With r²SCAN, we obtain for Sr4CaS5 [I4/mmm] an elastic constant C13 of 19.61 GPa, an elastic constant C33 of 122.3 GPa, an elastic constant C44 of 28.71 GPa, a Poisson's ratio (Hill average) of 0.225, a longitudinal speed of sound in a polycrystal of 5.470 km/s and a transverse speed of sound in a polycrystal of 3.259 km/s.
With r2SCAN+rVV10, we obtain for Sr5Bi2OTe [No. 123] a volume of 33.1 Å³ per atom.
Calculations on Sc4O [Cmce] (+2.4% shear strain between [001] and [010]) with optPBE-vdW yield a theoretical band gap of 0.00 eV.
With CHGNet 0.3.0 (machine-learned potential), we obtain for Pb4SnSe2Te3 [No. 166] (+2.25% equibiaxial strain in (0001)) a volume of 32.9 Å³ per atom.
Calculations on Sr3Ga2O6 [No. 167] with r²SCAN yield a volume of 15.6 Å³ per atom.
With r²SCAN, we obtain for AgAlS2 [No. 38] a volume of 21.1 Å³ per atom. As measured, AgAlS2 (P3m1) has a volume of 18.14 Å³/atom (diffraction).
Calculations on LaSH [No. 187] (pressure: 12 GPa) with evGW0@r2SCAN yield a theoretical band gap of 3.49 eV.
With GGA-PBEsol, we obtain for K2Hg2STeSe [No. 8] a hole mass (harmonic mean over directions) of 0.321 m_e.
With r²SCAN, we obtain for SrMg2As2O8 [No. 148] a hole mass (harmonic mean over directions) of 2.984 m_e.
With SOGGA, we obtain for triclinic CuWO4 [P-1] (+1% uniaxial strain along [001]) a density of states within about 0.4 eV of the Fermi level of 0.385 states/eV per atom, an energy relative to the unstrained cell of 0.130 meV/atom and a uniaxial stress, positive in tension of 0.770 GPa.
Calculations on Pb3Hg2S2Te3 [No. 8] (ε_[010] = +0.8%, uniaxial) with GGA-PBEsol yield an energy relative to the unstrained cell of 0.193 meV/atom and a uniaxial stress, positive in tension of 0.296 GPa.
With EAM (force field), we obtain for TiWNiAl5 [No. 3] (remark: doubtful: it relaxed to a cell whose proportions differ from the given one's by over 8%) a volume of 16.1 Å³ per atom.
Calculations on CaTl2I4 [No. 12] with PET-MAD-S 1.6 (machine-learned potential) yield a formation energy of -1.37 eV per atom.
Calculations on L21 MnCo2Al (+1.5% equibiaxial strain in (001)) with GGA-PBEsol yield a density of 7.360 g/cm³, a mean distance to the nearest neighbour of 2.447 Å, a shortest distance from Al to its first shell of neighbours of 2.447 Å, a longest distance from Al to its first shell of neighbours of 2.447 Å and a strain normal to the (001) plane of -1.613 %.
Calculations on CoPd2 [No. 63] with HSE06 yield a theoretical band gap of 0.00 eV.
Calculations on TiFeIrZn [No. 216] (tetrahedral magnetic structure) with r²SCAN yield a magnetic moment of 0.00 μB per atom.
With r²SCAN, we obtain for CaSn2Te3 [No. 164] ((0001) plane strained biaxially by +2%, remaining dimensions unchanged) a hole mass (harmonic mean over directions) of 0.153 m_e, an energy relative to the unstrained cell of 7.321 meV/atom and a mean in-plane stress, positive in tension of 1.746 GPa.
With HSE12, we obtain for C8H18N2Te4 [No. 12] (+0.75% equibiaxial strain in (100)) an electron effective mass of 1.16 electron masses.
With LDA+U, we obtain for Sr2UP2O10 [C2/m] a hole mass (harmonic mean over directions) of 2.789 m_e.
Calculations on Cu4ZnAl [C2/m] with GGA-PBEsol yield a volume of 12.1 Å³ per atom.
With SevenNet-0 (machine-learned potential), we obtain for OsRhPtNi [No. 47] a bulk modulus of 270 GPa.
With GGA-PBEsol, we obtain for Tl2PuCl6 [No. 164] (remark: doubtful) a hole mass (harmonic mean over directions) of 4.688 m_e.
With rVV10+SOC, we obtain for HfVS2Se2 [No. 164] a density of states within about 0.2 eV of the Fermi level of 0.328 states/eV per atom, a largest spin moment on one atom of 1.189 μB and a largest orbital moment on one atom, in size of 0.015 μB.
With LDA, we obtain for Cu2InAlO4 [No. 10] (pressure: 3 GPa) a hole mass (harmonic mean over directions) of 1.063 m_e.
Calculations on IrCr2BiO8 [No. 65] with GGA-PBEsol yield a formation energy of -1.42 eV per atom.
With HSE06, we obtain for TaCo [Cmcm] a theoretical band gap of 0.00 eV.
Calculations on HfWV2Si4 [Pmm2] with HSE06 yield a volume of 14.5 Å³ per atom.
Calculations on TaNb2Mo2W6 [No. 8] (-1% equibiaxial strain in (100)) with HSE03 yield a theoretical band gap of 0.00 eV.
With vdW-DF-C09, we obtain for Ba3SSe2 [No. 71] (remark: doubtful) an electron effective mass of 0.39 electron masses.
Calculations on ScTi5Fe4Cu2 [No. 139] with r²SCAN yield a formation energy of -0.11 eV per atom.
With GGA-PBEsol, we obtain for RuNi2Al3 [No. 164] a volume of 12.3 Å³ per atom.
Calculations on Cd4HgSe5 [No. 82] with HSE06 yield a volume of 29.1 Å³ per atom.